Calculated properties

Li4H3(OH) in R3m by r²SCAN+rVV10 => volume 7.8 A^3/atom
Pt2AuBi2Te2 in R3m by LDA => volume 23.9 A^3/atom
nitrogen oxide trifluoride (NOF3) in P6_3mc by r²SCAN+D4 => volume 14.2 A^3/atom
greenockite (cadmium sulphide) by vdW-DF3-opt2 => volume 25.3 A^3/atom; vs experimental value: volume = 25.12 Å³/atom (diffraction)
NaGaSe2 in I-42d by PBEsol => volume 26.1 A^3/atom
KCl2F in R3m by r²SCAN+rVV10 => volume 27.3 A^3/atom
NaBeF3 in Cc by r²SCAN+rVV10 => volume 11.9 A^3/atom
LiBa2GaO4 in Cmc21 by r2SCAN => volume 15.5 A^3/atom
Pb2OSe in P21/m by rev-vdW-DF2 => volume 25.6 A^3/atom
ScCuZnP2 in P3m1 by r2SCAN => volume 16.2 A^3/atom
CaMgIn4 in P4/mmm by r2SCAN => volume 24.8 A^3/atom
Na2CuVS4 in P-42m by r²SCAN+rVV10 => volume 30.5 A^3/atom
lead-tin yellow type I (Pb2SnO4) in P4_2/mbc by r2SCAN => volume 17.6 A^3/atom
dipotassium oxide (K2O) in P4_2/mnm by r2SCAN => volume 25.6 A^3/atom; vs experimental value: K2O (Fm-3m): volume = 22.22 Å³/atom (diffraction)
LiSi6S in R-3m by r²SCAN+rVV10 => volume 19.4 A^3/atom
Rb2NiCl6 in I4/mmm by r²SCAN+rVV10 => volume 25.0 A^3/atom
platinum ditelluride (PtTe2) in P-3m1 by optB86b-vdW => volume 25.0 A^3/atom; vs experimental value: volume = 24.43 Å³/atom (diffraction)
FeRuSi in P-3m1 by PBE => volume 12.2 A^3/atom
RbZn2As2H in I4mm by r2SCAN => volume 21.3 A^3/atom
LaRu2Ga2 in P4/mmm by r2SCAN => volume 18.8 A^3/atom
NaLiZnS2 in I-4m2 by r2SCAN => volume 18.8 A^3/atom
SrY2Te4 in P2/m by r²SCAN+rVV10 => volume 36.5 A^3/atom
ilmenite-type NiMnO3 by r²SCAN+rVV10 => volume 9.2 A^3/atom
CaCoB4 in Cmmm by PBEsol => volume 9.1 A^3/atom